Calculations on B12PbSn [P4/mmm] with GLLB-SC yield a calculated smallest direct gap of 1.393 eV.

Calculations on Hf4ZrN5 [Immm] with DFT-PBE yield a density of states within about 0.2 eV of the Fermi level of 0.300 states/eV per atom.

Calculations on InAuSe [Cmme] with DFT-PBE yield an energy of formation of -0.1 eV/atom.

With DFT-r2SCAN, we obtain for La2Rh2In [P4/mbm] a density of states within about 0.2 eV of the Fermi level of 0.554 states/eV per atom.

When MgO (NaCl type, Fm-3m) is measured, the band gap is 8.0 eV. With GW (G₀W₀@PBE), we obtain for zincblende magnesium monoxide a calculated band gap of 5.8 eV.

Calculations on Zn2SnGeO6 [R3] (ε_biax = -2.4% in the (0001) plane) with DFT (LDA) yield a strain normal to the (0001) plane of 2.237 %.

With DFT-r2SCAN, we obtain for HfW2TiO8 [Pmmm] (ε_biax = -2.4% in the (010) plane) a density of states within about 0.4 eV of the Fermi level of 0.542 states/eV per atom, an energy relative to the unstrained cell of 25.96 meV/atom and a mean in-plane stress, positive in tension of -15.76 GPa.

Measurements on unstrained GaN (P63mc) find a highest zone-centre phonon of 692 cm⁻¹ (300 K, inelastic x-ray scattering). Calculations on gallium mononitride (GaN) (ε_biax = +3% in the (0001) plane) with DFT-PBE (remark: without LO-TO splitting) yield a top optical phonon of 633 cm-1.

With DFT-PBEsol, we obtain for W4N3 [I4/mmm] (lattice fixed to that of Nb4N3) a calculated band gap of 0.0 eV.

Calculations on SnZnO2 [P4mm] with r²SCAN+rVV10 yield a density of states within about 0.4 eV of the Fermi level of 0.130 states/eV per atom.

Experiment gives InN (P63mc) at ambient pressure a volume of 15.39 Å³/atom (diffraction). Calculations on wurtzite InN [P63mc] (at 3 GPa) with DFT-PBE yield a volume of 16 Å³/atom.

Calculations on V2RuFe [P4/mmm] (+0.8% biaxial strain in the (100) plane) with LAK (remark: doubtful) yield a density of states within about 0.2 eV of the Fermi level of 0.954 states/eV per atom, a spin polarisation near the Fermi level of 3.90 % and a largest spin moment on one atom of 2.358 μB.